Computed values

- cubic perovskite ZrBaO₃, under biaxial strain of +3% in the (001) plane: PBE V/N 15.9 Å³/atom; vs experiment: unstrained ZrBaO3 (Pm-3m): volume = 14.73 Å³/atom (diffraction)
- orthorhombic SnGe₂Te₃ [Immm, orthorhombic]: PET-OMat-S (machine-learned potential) V/N 29.0 Å³/atom
- wurtzite ZnS: PBE V/N 20.1 Å³/atom; vs experiment: volume = 19.81 Å³/atom (diffraction)
- trigonal ordered CdSe₀.₂₅Te₀.₇₅ [P3m1, trigonal], under biaxial strain of +1% in the (0001) plane: bond-order (force field) V/N 32.7 Å³/atom
- cubic Ta₄GeC₃ [P-43m, cubic], +1.5% strain applied along the [001] axis: LDA V/N 15.6 Å³/atom
- orthorhombic ordered Sn₀.₅Ge₀.₅O₂ [Pmn2₁, orthorhombic], under biaxial strain of -1% in the (010) plane: PET-OMat-S (machine-learned potential) V/N 11.1 Å³/atom
- WSe3 [Cmcm]: PET-OMAD-S (machine-learned potential) V/N 29.5 Å³/atom
- tetragonal NaInO [P4₂22, tetragonal]: r2SCAN V/N 21.2 Å³/atom
- orthorhombic WNbO₅ [Amm2, orthorhombic]: PBEsol V/N 13.5 Å³/atom
- hexagonal ordered Na₀.₇₅Li₀.₂₅S [P-6m2, hexagonal]: PET-MAD-S 1.6 (machine-learned potential) V/N 20.8 Å³/atom
- Ru, under biaxial strain of +0.75% in the (10-10) plane: EAM (force field) V/N 13.8 Å³/atom; vs experiment: unstrained Ru (P63/mmc): volume = 13.55 Å³/atom (diffraction)
- orthorhombic Ti₂PbSrO₆ [Pmm2, orthorhombic], under biaxial strain of +2.4% in the (100) plane: MACE-MPA-0 (machine-learned potential) V/N 13.3 Å³/atom